Calculated properties

GFN1-xTB (tight binding) predicts that alpha-titanium (under uniaxial strain of +0.75% in the [0001] direction) has an energy difference ΔE with respect to the unstrained lattice of 0.937 meV per atom and a longitudinal stress in uniaxial tension (+) or compression (−) of 1.224 GPa.

optB88-vdW predicts that VMoCl6 (space group P-31m) (+2% biaxial strain in the (10-10) plane) has a DOS within ~0.2 eV of EF of 0.605 states/eV per atom, a spin polarization near the Fermi level of 75.66 % and a largest on-site spin moment of 1.701 Bohr magnetons.

SevenNet-l3i5 (machine-learned potential) gives diruthenium phosphide (space group No. 62) (+1% biaxial strain parallel to (001), zero out-of-plane strain) an energy difference ΔE with respect to the unstrained lattice of 3.652 meV per atom and a mean in-plane stress (negative in compression) of 4.232 GPa.

PBE gives InGa3Sb4 (space group Pmm2) a formation energy of -0.14 eV/atom.

PBE predicts that half-Heusler lanthanum platinum bismuthide (space group No. 216) has a formation energy of -1.00 eV/atom.

PBE predicts that MgGeSn2N4 (space group No. 5) (shear strain of +3% between the [001] and [010] directions) has a calculated energy gap of 0.84 eV.

Stillinger-Weber (force field) gives zinc-blende cadmium monosulfide (space group No. 216) (-1.5% (110) biaxial strain) an average volume per atom of 24.3 Å^3/atom. Experimentally, unstrained CdS (F-43m) has a volume of 24.81 Å³/atom (diffraction).

AM05 gives CuAl2 (space group No. 123) a formation energy of 0.01 eV/atom. Measurements on CuAl2 (θ, I4/mcm) find a formation enthalpy of -40.2 kJ/mol.

PBE predicts that TiSi2O6 (space group No. 21) (+3% biaxial strain parallel to (001), zero out-of-plane strain) has an average nearest-neighbor distance of 1.681 Å, a shortest Si–neighbor distance in the first coordination shell of 1.659 Å and a largest Si–ligand distance in the first coordination shell of 1.663 Å.

revTPSS gives Cd2MgO3 (space group No. 156) (remark: doubtful: the gap is so narrow that the bands may be inverted) a harmonic mean of the directional hole effective masses of 0.237 m0.

LDA gives WSeO6 (space group No. 99) an average volume per atom of 12.5 Å^3/atom.

SevenNet-l3i5 (machine-learned potential) predicts that NbHfNO3 (space group No. 4) has an average volume per atom of 11.5 Å^3/atom.